We ran PET-OMAD-S (machine-learned potential) on the (11-20) surface of InAlPSb in P3m1 (6.3 Å film) and found that its γ_surf is 0.51 J m-2.

We ran r²SCAN+D3(BJ)-ATM on a silicon dopant on a phosphorus site (site 2 of 2) in Ga6P5As in #157 (1 in 15) (remark: doubtful) and found that its substitutional energy is 1.95 eV.

We ran HSE06 on ZrPd6Au2 in #12 (remark: doubtful: it includes the strain energy of another functional's geometry) and found that its formation energy is -0.52 eV per atom.

When a chromium dopant on a sulfur site in GaS (gallium(II) sulfide) in #166 (7.14% Cr) is calculated with optPBE-vdW, the calculated largest energy gap near the Fermi level is 0.531 eV and the calculated energy gap between occupied and unoccupied states is 0.000 eV. As measured, GaS (3-layer polytype, R-3m) has a band gap of 2.55 eV (film, room-temperature photoluminescence).

When S substituting for F (site 1 of 3) in CaTiF5 in C2/c (1 in 20) is calculated with PBEsol, the total spin magnetic moment of the cell is 3 μ_B and the largest atomic spin magnetic moment is 0.658 μ_B.

We ran PBEsol on a gallium dopant on an indium site in Mg2Ag2In in #127 (1 in 6) (remark: doubtful) and found that its density of states N(E) averaged over approximately E_F ± 0.4 eV is 0.271 states/eV per atom.

When a lutetium dopant on a uranium site in USi3 (uranium trisilicide) in #221 (1 in 8) is calculated with r²SCAN+SOC (remark: doubtful: it includes the strain energy of another functional's geometry), the substitutional energy is 0.63 eV.

When the (100) surface of NaAlSi in #129 (12.3 Å film) is calculated with r²SCAN+D3(BJ), the calculated bandgap is 0.17 eV. In the lab, bulk NaAlSi (P4/nmm) shows a band gap of 0 eV (a metal, no gap).

We ran HSE12 on NbC (niobium carbide) in #187 and found that its density of states N(E) averaged over approximately E_F ± 0.4 eV is 0.569 states/eV per atom.

When Zr3CN in #44 is calculated with BEEF-vdW, the calculated bandgap is 0.00 eV.

When ordered In0.5Ga0.5P0.25As0.75 in #6 is calculated with HSE06, the calculated largest energy gap near the Fermi level is 0.854 eV and the calculated energy gap between occupied and unoccupied states is 0.854 eV.

When a neutral niobium vacancy defect in TiTaNb2Co8 in #115 (24-atom cell) is calculated with r2SCAN (remark: doubtful), the density of states N(E) averaged over approximately E_F ± 0.4 eV is 1.086 states/eV per atom, the near-E_F spin polarization is -18.90 %, the total spin magnetic moment of the cell is 22.34 μ_B and the largest atomic spin magnetic moment is 1.630 μ_B.

When Al7P4Sb2As in #1 is calculated with RS-DDH, the calculated bandgap is 1.82 eV.

When Fe substituting for V (site 2 of 4) in ZrNb3V8 in P3m1 (1 in 24) is calculated with SevenNet-0 (machine-learned potential), the substitutional energy is -0.69 eV.

When ordered CoPtNi2Si0.5Ge1.5 in #107 is calculated with r2SCAN, the density ρ is 10.89 g/cm³, the average nearest-neighbor distance is 2.335 Å, the unit cell dimension a is 4.977 Å, the c lattice constant is 12.18 Å, the mean Ge–neighbor distance (9 nearest neighbors) is 2.451 Å and the mean Si–neighbor distance (9 nearest neighbors) is 2.431 Å.

We ran r²SCAN-L on the (110) surface of Mg5Zn in #123 (4.5 Å film) (remark: doubtful: it includes the strain energy of another functional's geometry) and found that its γ_surf is 0.76 J m-2.

When Cd5ZnSe5Te in P3 is calculated with vdW-DF-cx, the calculated largest energy gap near the Fermi level is 0.630 eV and the calculated energy gap between occupied and unoccupied states is 0.630 eV.

When MgLa2Sn8 in #65 is calculated with LDA, the density of states N(E) averaged over approximately E_F ± 0.4 eV is 0.503 states/eV per atom.

We ran PET-OMAD-S (machine-learned potential) on neutral selenium on the sulfur site (next to 2 Mo and 1 W) in ordered W0.25Mo0.75S0.5Se1.5 in #6 (24-atom cell, from the pure elements) (remark: doubtful: it includes the strain energy of another functional's geometry) and found that its E_form is 0.39 eV.

When an iron dopant on a molybdenum site (site 1 of 2) in ordered W0.5Mo0.5Se0.5Te1.5 in #156 (1 in 6) is calculated with r²SCAN+rVV10, the unit cell dimension a is 3.471 Å, the c lattice constant is 27.89 Å, the average distance from the dopant site to its 6 nearest neighbors is 2.638 Å and the relative change in volume per atom is -0.292 %.

When SrLaRu2Ge2 in #99 is calculated with r2SCAN, the unit cell dimension a is 4.359 Å and the c lattice constant is 7.184 Å.

When a neutral sulfur vacancy defect (site 3 of 4) in ordered Cd0.8Zn0.2S0.8Te0.2 in #44 (30-atom cell, from the pure elements) is calculated with LDA (remark: doubtful: it includes the strain energy of another functional's geometry), the E_form is 4.17 eV.

We ran SG4 on a mercury dopant on a gallium site (site 1 of 2) in Ag2Ga3Al6 in #166 (1 in 12) and found that its density of states N(E) averaged over approximately E_F ± 0.4 eV is 0.355 states/eV per atom.

When an ultrathin sheet of ordered In0.25Ga0.75Te0.25Se0.75 in #8 (1 layer) is calculated with rVV10, the calculated minimum direct band gap is 0.833 eV.